{"formula": "Mg₃ZnO₄", "sg": "P4/mmm", "case": "uniaxially strained by -3.6% along [001], zero transverse strain", "xc": "rigid-ion Morse (force field)", "E(ε) − E(0) [meV atom⁻¹]": 13.71, "axial stress under uniaxial loading (tensile positive) [GPa]": -14.09}
{"formula": "LiSbSeTe", "sg": "P3m1", "xc": "DFT-PBE", "volume [Å^3/atom]": 26.2}
{"formula": "GaAlSb₂", "sg": "Cm", "case": "uniaxially strained by +1.6% along [001], zero transverse strain", "xc": "DFT (LDA)", "E(ε) − E(0) [meV atom⁻¹]": 1.977, "axial stress under uniaxial loading (tensile positive) [GPa]": 1.445}
{"formula": "Ba₂SrTi₃O₉", "sg": "Cmmm", "case": "under 5 GPa", "xc": "PET-MAD-S 1.6 (machine-learned potential)", "volume [Å^3/atom]": 12.1}
{"formula": "Cu₂Ti₃TeP₆O₂₄", "sg": "R3", "case": "+3% biaxial strain in (0001), no Poisson relaxation", "xc": "DFT-r2SCAN", "mean nearest-neighbour (NN) spacing [Å]": 1.630, "shortest Cu–neighbor distance in the first coordination shell [Å]": 2.229, "longest Cu–X distance (X = first-shell neighbor) [Å]": 2.546}
{"formula": "1T-SnSSe", "xc": "GW (G0W0 from PBE)", "calculated electronic band gap [eV]": 1.35, "measured": "SnSSe (alloy, P-3m1): band gap = 1.59 eV (nanostructure, diffuse reflectance)"}
{"formula": "manganese telluride (MnTe)", "sg": "P6₃/mmc", "case": "ε_biax = +1% in the (0001) plane", "xc": "DFT-PBEsol", "net magnetic moment μ [μB per atom]": 0.00}
{"formula": "copper indium oxide (CuInO₂)", "sg": "P4mm", "case": "under 4 GPa", "xc": "DFT-PBE", "remark": "doubtful", "longest O–X distance (X = first-shell neighbor) [Å]": 2.330}
{"formula": "bismuth tantalate (BiTaO₄)", "sg": "I4₁/amd", "case": "-3% uniaxial deformation along [001]", "xc": "DFT-PBEsol", "volume [Å^3/atom]": 15.5, "measured": "unstrained BiTaO4 (Pnna): volume = 13.72 Å³/atom (diffraction)"}
{"formula": "Na₂TaNbO₆", "sg": "R3", "case": "+0.5% uniaxial deformation along [0001]", "xc": "PET-OMAD-S (machine-learned potential)", "volume [Å^3/atom]": 11.9}
{"formula": "Cu₂NiZr₂F₁₄", "sg": "C2/m", "xc": "PBE+U", "volume [Å^3/atom]": 13.9}
{"formula": "In3AlP2N2", "sg": "Ima2", "xc": "DFT-PBE", "ΔE relative to the Amm2 configuration [meV atom⁻¹]": -40.61}
{"formula": "W₃Mo₅", "sg": "C2", "case": "+2.4% biaxial strain in (001), no Poisson relaxation", "xc": "DFT-PBEsol", "DOS within ~0.2 eV of EF [states/eV per atom]": 0.582, "direction-averaged in-plane stress σip (positive for tension) [GPa]": 14.54}
{"formula": "CuAu-ordered Ga₂PAs", "case": "ε_biax = +1% in the (001) plane", "xc": "r²SCAN+rVV10", "volume [Å^3/atom]": 21.5}
{"formula": "NiRu", "sg": "P4/mmm", "xc": "DFT-r2SCAN", "volume [Å^3/atom]": 12.0}
{"formula": "MnNi₃", "sg": "Pmmm", "xc": "DFT-PBEsol", "remark": "doubtful: it includes the strain energy of another functional's geometry", "E_f [eV per atom]": 0.01}
{"formula": "C15 ZrMo₂", "sg": "Fd3̄m", "case": "+1.6% biaxial strain in (001), no Poisson relaxation", "xc": "r²SCAN+rVV10", "calculated electronic band gap [eV]": 0.00, "measured": "unstrained ZrMo2 (Laves, Fd-3m): band gap = 0 eV (a metal, no gap)"}
{"formula": "Ta₂V₃CN₄", "sg": "P3m1", "xc": "DFT-PBE", "cell length a [Å]": 2.865, "c [Å]": 13.74, "crystal density [g/cm³]": 9.910, "mean nearest-neighbour (NN) spacing [Å]": 2.120}
{"formula": "GaAl2N3", "sg": "Cmcm", "xc": "DFT-PBE", "cell length a [Å]": 3.319, "cell parameter along the b axis [Å]": 17.24, "c [Å]": 4.401, "crystal density [g/cm³]": 4.370, "mean nearest-neighbour (NN) spacing [Å]": 1.903}
{"formula": "NbTi₃O₈", "sg": "P6₃mc", "xc": "DFT-PBE", "remark": "doubtful: it includes the strain energy of another functional's geometry", "energy relative to the C2/m phase [meV atom⁻¹]": 62.65}
{"formula": "GeSnN₂", "sg": "R3̄m", "case": "under 7.5 GPa", "xc": "DFT-r2SCAN", "cell length a [Å]": 3.249, "c [Å]": 16.27, "crystal density [g/cm³]": 7.348, "mean nearest-neighbour (NN) spacing [Å]": 2.269}
{"formula": "NbSiCSn", "sg": "Cm", "case": "under 0.5 GPa", "xc": "DFT-r2SCAN", "DOS within ~0.4 eV of EF [states/eV per atom]": 0.421}
{"formula": "Zn₂HfSnO₆", "sg": "R3", "case": "under 8 GPa", "xc": "r²SCAN+rVV10", "calculated minimum direct band gap [eV]": 3.558}
{"formula": "Y₃Sc₂InSb₆", "sg": "P3m1", "xc": "DFT-r2SCAN", "second-order elastic constant C33 [GPa]": 98.20, "second-order elastic constant C44 [GPa]": 32.28, "νH": 0.291, "longitudinal sound velocity vl (polycrystalline) [km/s]": 4.202, "S-wave velocity of the polycrystalline material [km/s]": 2.281, "Debye temperature ΘD from the average sound velocity [K]": 248.9}